Computed values

Within r²SCAN, B1 ZrC is found to have a volume per atom of 13.1 Å³ per atom. In experiments on it, the volume is 12.98 Å³/atom (298 K, diffraction).

A 2D sheet of Sn3MgO4 (#38) (N = 2 layers) was studied in HSE06@PBE (remark: doubtful), where its electron affinity equals 3.41 eV.

Ba2TiPbO6 (Fm-3m) was studied in PBEsol, where its unit-cell edge length a equals 8.256 Å.

The (010) surface of V2MgO6 (#12) (3.5-Å-thick slab) was studied in PET-OMAD-S (machine-learned potential), where its E_surf equals 0.41 J m⁻².

Within PBEsol, the (11-20) surface of Na2HCl (#166) (5.6-Å-thick slab) is found to have an electron affinity of 1.54 eV.

Within AM05, the point defect Ge_Sn[0] in Si2GeSn (#115) (32-atom supercell, referenced to the pure elements) (remark: doubtful: it includes the strain energy of another functional's geometry) is found to have a formation energy of -0.12 eV.

Within PBEsol+D3(BJ), the (11-20) surface of 2H-GaP (5.8-Å-thick slab) is found to have an ionization energy of 5.67 eV. Experimentally, GaP (F-43m) has an ionisation energy of 6.01 eV.

The point defect Va_Ge[0] in NiCo3GeSi3 (#146) (32-atom host supercell) was studied in PBEsol, where its electronic DOS in a window of about ±0.4 eV centered on the Fermi energy equals 0.386 states/eV per atom.

Within PBE, the (100) surface of TaAsP (C2/m) (8.0 Å film) is found to have a work function Φ of 5.04 eV.

A sheet of PbO (P4/nmm) (1 layer) was studied in MACE-MPA-0 (machine-learned potential) (remark: doubtful: it includes the strain energy of another functional's geometry), where its heat of formation equals -1.24 eV atom⁻¹.

SnTiHf2O8 (#71) was studied in PBE (remark: doubtful: it includes the strain energy of another functional's geometry), where its HfTiO4–HfSnO4 mixing energy (Cmmm endmembers as reference) equals 17.12 meV per atom.

Within r²SCAN, the (010) surface of Ge3Si (#44) (H-terminated 19.6 Å slab) is found to have a slab thickness between the outermost non-H nuclei of 17.08 Å and a shortest distance between non-H atoms of 2.371 Å.

Within r²SCAN, Al4NiPt3 (#146) (remark: doubtful) is found to have an electronic DOS in a window of about ±0.4 eV centered on the Fermi energy of 0.182 states/eV per atom.

Within PBEsol, BaSrZrSnO6 (P42/mmc) is found to have a unit-cell edge length a of 5.820 Å, a cell length c of 8.292 Å, a mass density of 6.277 g cm⁻³, an average nearest-neighbor distance ⟨dNN⟩ of 2.227 Å and an average nearest-neighbor distance around Sn (CN = 6) of 2.056 Å.

Within PBEsol, the point defect Va_Zn[0] in pyrite-type ZnSe2 (#205) (24-atom host supercell) is found to have an avg. 1NN radial relaxation around the defect (+ outward, − inward) of -0.031 Å and a displacement d_max of the most displaced host atom of 0.057 Å.

Within PBEsol, the point defect Va_Zr[0] in D019 Ni3Zr (24-atom supercell, Ni-rich conditions) is found to have a formation energy of 3.27 eV.

The (110) surface of L10 FeNi (#123) (8.9-Å-thick slab) was studied in WC (remark: doubtful: it includes the strain energy of another functional's geometry), where its E_surf equals 2.72 J m⁻².

The point defect Va_O[0] (site 7 of 7) in Ti2La2SiO9 (#12) (28-atom host supercell) was studied in PBE (remark: doubtful: the moment doesn't fit the electron count, so bands are partly filled on this k-mesh), where its total spin magnetic moment of the cell equals 0.500 Bohr magnetons and its maximum local spin moment equals 0.181 Bohr magnetons.

Within PBE, the (11-20) surface of Pb3C2Ge (P3m1) (8.0 Å film) is found to have an electron affinity of 4.13 eV.

Within r²SCAN, the (110) surface of half-Heusler NiMnAs (8.0-Å-thick slab) is found to have a work function Φ of 4.40 eV.

Within LDA, the (10-10) surface of SnGe (#186) (H-terminated 3.7 Å slab) is found to have an electron affinity of 3.66 eV.

The point defect Va_H[0] in PtLi2H4 (#139) (28-atom host supercell) was studied in LAK, where its calculated energy gap between occupied and unoccupied states equals 0.916 eV.

Ru2VTa (#123) was studied in r²SCAN, where its volume per atom equals 14.6 Å³ per atom.

A neutral Al vacancy in zinc-blende AlP (F-43m) (32-atom cell) was studied in HSE06, where its calculated width of the largest electronic gap close to EF equals 1.075 eV, its calculated energy gap between occupied and unoccupied states equals 0.640 eV and its maximum local spin moment equals 0.285 Bohr magnetons. Experiment gives undoped AlP (F-43m) a band gap of 2.45 eV (300 K, indirect absorption edge).